Computed values

Formula, Symmetry, Case, experiment, Method, Remark, Result
K2InGaTe4, "C2, monoclinic", -, -, DFT (PBEsol), -, heat of formation -0.62 eV per atom
Mo2RhNi5, "Amm2, orthorhombic", -, -, PET-OMat-S (machine-learned potential), -, incompressibility 228 GPa
Lu3CuSiSe7, "P63, hexagonal", lattice parameters set to La3CuSiSe7 values, -, N12, -, hole effective mass (harmonic mean over directions) 0.931 m_0
ZnCd3TeSe3, R3m, -, -, DFT-LDA, -, volume per atom 26.8 A^3/atom
RuBi2, "Pnnm, orthorhombic", -, -, DFT (PBEsol), -, lowest optical phonon frequency at Γ (imaginary shown as negative) 60.28 1/cm
U4Te3O4, "I4/mmm, tetragonal", uniaxial [001] strain of +3%, -, HSE06 hybrid DFT, doubtful, calculated band gap 0.00 eV
PbSiTeO6, "P-6c2, hexagonal", -, -, DSH, -, calculated E_g^dir 5.150 eV
C4H4Br2HgN2, "C2/c, monoclinic", -, -, GLLB-SC, -, calculated band gap 3.52 eV
CV2, "Pbcn, orthorhombic", P = 5 GPa, CV2 (Pbcn) at ambient pressure: volume 10.99 Å³/atom (diffraction), MACE-MPA-0 (machine-learned potential), -, volume per atom 10.7 A^3/atom
Ti3O, "R32, rhombohedral", P = 4 GPa, -, r2SCAN meta-GGA, -, volumetric change -2.289 %
CaAuIn3, I4mm, -, -, r2SCAN meta-GGA, -, heat of formation -0.49 eV per atom
Sc4PdNi3, "R-3m, rhombohedral", (0001) in-plane biaxial strain of -3%, -, r2SCAN meta-GGA, -, (0001) out-of-plane strain 3.175 %
Be2Ge2P3Sb, "C2, monoclinic", lattice parameters set to Be2Ge2P3As values, -, DFT (PBEsol), -, θ_D from the mean sound velocity 466.7 K
germanium antimonide, "Pmna, orthorhombic", -, -, r2SCAN meta-GGA, -, mean density of states in a window of roughly ±0.4 eV centred on E_F 0.426 states/eV per atom
IrCu3, "C2/m, monoclinic", lattice parameters set to IrNi3 values, -, vdW-DF-C09, -, mean density of states in a window of roughly ±0.2 eV centred on E_F 0.620 states/eV per atom; avg. Fermi velocity v_F 4.224 10⁵ m/s
Cs2InCl5, P4/mmm, -1% uniaxial strain along [100], -, MN12-SX, -, calculated E_g^dir 3.814 eV
Cs4CdAs2, "R-3m, rhombohedral", -, -, r2SCAN meta-GGA, -, CBM effective mass 0.29 m_0
CsCuF6, "R-3, rhombohedral", lattice parameters set to CsAuF6 values, -, HSE06 hybrid DFT, -, calculated E_g^dir 2.921 eV; hole effective mass (harmonic mean over directions) 7.379 m_0
Rb2GeBr4, "I4/mmm, tetragonal", -, -, MS0, -, volume per atom 37.2 A^3/atom
W2Sn3S3Se7, "P3m1, trigonal", -, -, r²SCAN+rVV10, -, volume per atom 23.1 A^3/atom
LuNi5, P6/mmm, -, -, DFT-LDA, -, total magnetic moment per atom 0.13 μB/atom
Si2CN4, "Aea2, orthorhombic", uniaxial [010] strain of -0.5%, -, GFN1-xTB (tight binding), -, calculated band gap 3.85 eV
KFeO3, "Pm-3m, cubic", -, -, r2SCAN meta-GGA, -, mass per unit volume 4.298 g cm⁻³; average nearest-neighbor distance 2.062 angstrom; lattice parameter along the a axis 3.808 angstrom; Fe-site bond length averaged over the 6 nearest neighbours 1.904 angstrom
AlIn3Ge4O14, "R-3m, rhombohedral", -, -, r2SCAN meta-GGA, -, volume per atom 10.2 A^3/atom
SrMg2Ag2, I4/mmm, on the lattice of SrMg2Zn2, -, rev-vdW-DF2, -, mean density of states in a window of roughly ±0.2 eV centred on E_F 0.536 states/eV per atom
Ca2CoNi3, C2/m, +1.2% uniaxial strain along [010], -, DFT (PBEsol), -, lattice parameter along the a axis 8.532 angstrom; lattice parameter b 5.096 angstrom; unit cell dimension c 4.932 angstrom; mass per unit volume 5.915 g cm⁻³; average nearest-neighbor distance 2.611 angstrom; shortest Co–X distance (X in the first shell) 2.466 angstrom
PbZrO3, Amm2, -, -, mBJ, -, hole effective mass (harmonic mean over directions) 0.711 m_0
C6H6N4O2, "P-1, triclinic", P = 4 GPa, -, DFT-LDA, doubtful, hole effective mass (harmonic mean over directions) 4.705 m_0
Cd6Cu, "R-3, rhombohedral", lattice parameters set to Ag6Cu values, -, r²SCAN+SOC, -, mean density of states in a window of roughly ±0.2 eV centred on E_F 0.296 states/eV per atom
FeIr3Ni2, "Cmmm, orthorhombic", lattice parameters set to FeCo3Ni2 values, -, DFT (PBEsol), -, mean density of states in a window of roughly ±0.2 eV centred on E_F 0.948 states/eV per atom; spin polarisation near the Fermi level -3.11 %; arithmetic mean of the Voigt and Reuss shear moduli 270.4 GPa; VRH-averaged elastic modulus E 708.5 GPa; maximum atom-resolved spin moment 1.395 μ_B; ν_VRH 0.310
Mg4ZnHgAs4, "P3m1, trigonal", uniaxial [0001] strain of -3%, -, r2SCAN meta-GGA, -, volume per atom 20.5 A^3/atom
CdZnSSe, "P2/m, monoclinic", -, -, r2SCAN meta-GGA, -, mean density of states in a window of roughly ±0.2 eV centred on E_F 0.192 states/eV per atom